We ran r2SCAN+rVV10 on Y2AsTe3 [P-4m2] and found that its atomic volume is 26.7 Å^3/atom.
We ran rev-vdW-DF2 on GeBr5Cl [No. 1] and found that its atomic volume is 33.7 Å^3/atom.
We ran r2SCAN+rVV10 on Nb3TeCl7 [No. 156] and found that its atomic volume is 24.8 Å^3/atom.
When CsAuHg [P-6m2] is calculated with optB86b-vdW, the atomic volume is 34.7 Å^3/atom.
We ran r2SCAN+U on BaNiF5 [No. 12] and found that its atomic volume is 13.6 Å^3/atom.
When SbS3F5 [No. 5] is calculated with r²SCAN, the atomic volume is 20.7 Å^3/atom.
When Li3(OH)2I [Pmmn] is calculated with r2SCAN+rVV10, the atomic volume is 14.3 Å^3/atom.
When olivine-type Ca2GeS4 is calculated with r2SCAN+rVV10, the atomic volume is 25.0 Å^3/atom.
We ran r2SCAN+rVV10 on V2O5 [C2/m] and found that its atomic volume is 12.3 Å^3/atom. Measurements on it find a volume of 12.42 Å³/atom (diffraction).
When Rb2KAg3As2 [R-3m] is calculated with r2SCAN+rVV10, the atomic volume is 28.7 Å^3/atom.
We ran r²SCAN on NaCd4As3 [No. 166] and found that its atomic volume is 24.6 Å^3/atom. In the lab, it shows a volume of 24.12 Å³/atom (200 K, diffraction).
When ZnScGaO4 [R3m] is calculated with r2SCAN+rVV10, the atomic volume is 11.2 Å^3/atom.
When Ca2PdIn [No. 123] is calculated with r²SCAN, the atomic volume is 24.8 Å^3/atom.
We ran r2SCAN+rVV10 on Eu2SnF6 [No. 139] and found that its atomic volume is 16.1 Å^3/atom.
We ran r2SCAN+rVV10 on NaHSe [No. 160] and found that its atomic volume is 18.9 Å^3/atom.
We ran GGA-PBEsol on BiIrTe [No. 31] and found that its atomic volume is 24.1 Å^3/atom.
We ran r²SCAN on LiSb3O8 [No. 14] and found that its atomic volume is 11.3 Å^3/atom. In experiments on LiSb3O8 (P21/c), the volume is 11.20 Å³/atom (diffraction).
When Na2CdSn [No. 129] is calculated with r2SCAN+rVV10, the atomic volume is 24.3 Å^3/atom. In experiments on Na2CdSn (P63/mmc), the volume is 27.25 Å³/atom (diffraction).
We ran r²SCAN on ZnGeN2 [No. 26] and found that its atomic volume is 11.3 Å^3/atom. When ZnGeN2 (Pna21) is measured, the volume is 11.40 Å³/atom (diffraction).
We ran r2SCAN+rVV10 on GaTh3Se3 [No. 221] and found that its atomic volume is 29.8 Å^3/atom.
We ran r²SCAN on Sm2OSF2 [P63/m] and found that its atomic volume is 16.4 Å^3/atom.
We ran r2SCAN+rVV10 on GeI2 [No. 186] and found that its atomic volume is 35.5 Å^3/atom. Experiment gives GeI2 (P-6m2) a volume of 32.94 Å³/atom (diffraction).
We ran r²SCAN on RbHg(NO2)3 [No. 146] and found that its atomic volume is 14.8 Å^3/atom.
We ran r²SCAN on Na3SeF [No. 221] and found that its atomic volume is 17.9 Å^3/atom.
When Zr2Be2SiB [No. 47] (spin-restricted) is calculated with r²SCAN, the atomic volume is 13.2 Å^3/atom.
We ran r2SCAN+rVV10 on RbAgTe [No. 109] and found that its atomic volume is 33.0 Å^3/atom.
When KYPt2As2 [No. 194] is calculated with GGA-PBEsol, the atomic volume is 22.8 Å^3/atom.
We ran r²SCAN on PrBiO3 [No. 62] and found that its atomic volume is 16.9 Å^3/atom.
We ran r²SCAN on RbIn4Br5 [P4/mmm] and found that its atomic volume is 32.1 Å^3/atom.
We ran HSE on Mg6SbPN2 [No. 123] and found that its atomic volume is 15.3 Å^3/atom.
When Ca2OF2 [P-3m1] is calculated with r²SCAN, the atomic volume is 13.6 Å^3/atom.
We ran r²SCAN on rock-salt LiH and found that its atomic volume is 8.1 Å^3/atom. In the lab, it shows a volume of 8.16 Å³/atom (diffraction).